BaCo(CO3)2 (space group R-3m)
functional: r2SCAN
magnetization M: 0.00 μB/atom

LiMgN (space group #131)
functional: HSE06
calculated smallest direct band-gap energy E$_g$,dir: 3.54 eV
expt.: LiMgN (alloy, Fm-3m): band gap = 3.3 eV

Ti$_9$N (space group #162)
functional: r2SCAN
magnetization M: 0.00 μB/atom

Ta$_2$VCAs (space group #63)
functional: r2SCAN
ΔE$_f$: -0.61 eV per atom

FrKS$_3$ (space group #36)
functional: r²SCAN+rVV10
mean atomic volume: 30.9 Å3/atom

Li$_3$MoBr$_6$ (space group #157)
functional: r²SCAN+D4
mean atomic volume: 26.8 Å3/atom

Au$_6$SeS$_3$ (space group #1), compare: mixture
functional: PBE
DFT-PBE atomic volume: 26.42 Å3/atom
energy of formation calculated with the PBE functional: -0.069 eV per atom

Na$_6$CuPd$_2$O$_6$ (space group #71)
functional: r2SCAN
remark: the magnetic order is undecided
magnetization M: 0.07 μB/atom

H$_2$SiO (space group #82)
functional: r²SCAN+D4
calculated energy band gap: 5.79 eV

Rb$_2$NaVCl$_6$ (space group #225)
functional: r²SCAN+rVV10
ΔE$_f$: -2.09 eV per atom

vysotskite (PdS) (space group #84)
functional: PBE
ΔE$_f$: -0.38 eV per atom
expt.: formation enthalpy = -75 kJ/mol

NiSn (space group #194)
functional: PBE
density: 8.39 g cm⁻³
energy relative to competing phases: -13 meV/atom
cohesive energy E$_c$: 4.21 eV per atom
DOS at the Fermi level: 0.54 per eV per atom

Gd$_2$MnFeC$_4$ (space group #25), double counting: following, kelvin: 600
functional: PBEsol+DMFT at 600 K, paramagnetic
DMFT bandgap E$_g$ in the PM phase: 0.0 eV
largest long-lived local moment along one axis in paramagnetic DMFT: 2.0 μ_B
maximum instantaneous local moment along a single axis (DMFT): 2.68 μ_B

FeCrO$_3$ (space group #148)
functional: r2SCAN
largest local moment: 3.73 μ_B
saturation magnetization: 0.00 T
E(lowest non-FM order) − E(FM): -207 meV per magnetic atom

Sr2(BN2)(N3) (space group R-3m)
functional: r²SCAN+rVV10
density: 2.97 g cm⁻³
energy relative to competing phases: 58 meV/atom
cohesive energy E$_c$: 5.11 eV per atom

CdTiTeO$_6$ (space group #149)
functional: r²SCAN+rVV10
magnetization M: 0.00 μB/atom

inverse Heusler Mn$_2$NiSn
functional: r²SCAN+rVV10
largest local moment: 3.81 μ_B
saturation magnetization: 0.06 T
modulus of the electron spin polarization P(E$_F$): 5 %
E(lowest non-FM order) − E(FM): -242 meV per magnetic atom
expt.: Mn2NiSn (alloy, Fm-3m): saturation moment per atom = 0.7 μB (3 K, SQUID M(H) extrapolated from 7 T to zero field)

Rb2TaCl6 (space group I4/mmm)
functional: r²SCAN+rVV10
largest local moment: 0.53 μ_B
saturation magnetization: 0.00 T
E(lowest non-FM order) − E(FM): -7 meV per magnetic atom

KNaSnSb$_2$ (space group #119)
functional: HSEsol
magnetization M: 0.00 μB/atom

Ba$_3$Tb$_2$O$_5$Cl$_2$ (space group #139)
functional: r2SCAN
density: 5.94 g cm⁻³
energy relative to competing phases: 4 meV/atom

Ba$_2$AgUO$_6$ (space group #87)
functional: r2SCAN
mean atomic volume: 16.0 Å3/atom

9R-BaRuO$_3$
functional: PBE
density: 6.75 g cm⁻³
energy relative to competing phases: -22 meV/atom
cohesive energy E$_c$: 5.41 eV per atom
DOS at the Fermi level: 0.28 per eV per atom

ScFeRh$_2$ (space group #225)
functional: r2SCAN
largest local moment: 3.53 μ_B
saturation magnetization: 0.90 T
modulus of the electron spin polarization P(E$_F$): 57 %
E(lowest non-FM order) − E(FM): 41 meV per magnetic atom

MnF4 (space group P-421m)
functional: r²SCAN+U
density: 3.70 g cm⁻³
energy relative to competing phases: 15 meV/atom